Simulation summary

formula  space group  case  functional  calculated band gap E_g [eV]  measured
CsRbH₂  R-3m  (11-20) surface, film thickness 6.6 Å  HSE06@PBE  2.7  -
CuSe2  Pnnm  (010) surface, 15.3 Å film  PBEsol  0.0  bulk CuSe2 (Pa-3): band gap 0 eV (a metal, no gap)
Al₂AsSb  Pmn2₁  -  rSCAN  1.2  -
B1 BaTe  -  -  PBEsol  1.4  -
CaBe₂Ge₂  P4/nmm  (100) surface, film thickness 3.9 Å  RPBE+D3  0.0  -
r-BN  R3m  sheet, 4 layers  HSE06@PBE  5.4  BN (R3m): optical gap 6.15 eV (film, 1 layer, 4 K, deep-UV reflectance contrast)
BC8 C  -  -  GFN1-xTB (tight binding)  2.8  C (diamond, Fd-3m): band gap 5.45 eV (298 K)
Cd₂I₃Cl  R-3m  freestanding sheet, 1-layer  PBEsol+D3  2.4  -
InAl2GaO6  R3  -  PBE  2.9  -
BiSbTe₃  R3m  freestanding sheet, 2L  HSE06  0.7  -
rocksalt ScSb  Fm-3m  (001) surface, film thickness 8.8 Å  PBE  0.0  -
InGaN2  Pmn21  -  HSE06  1.4  In0.5Ga0.5N (alloy, wurtzite, P63mc): band gap 1.75 eV (film, 295 K, optical absorption)
AuCd  R-3m  -  PBE  0.0  -
InAlP₂  Cm  -  HSE06@PBE  2.3  Al0.5In0.5P (alloy, F-43m): smallest direct gap 2.61 eV (film, 6e+17 carriers per cm³, p-type cladding layer in laser structure, photoreflectance)
InAlZnO₄  R3m  -  PBE+D3  1.9  -
MoWS4  -  sheet  LDA  1.8  -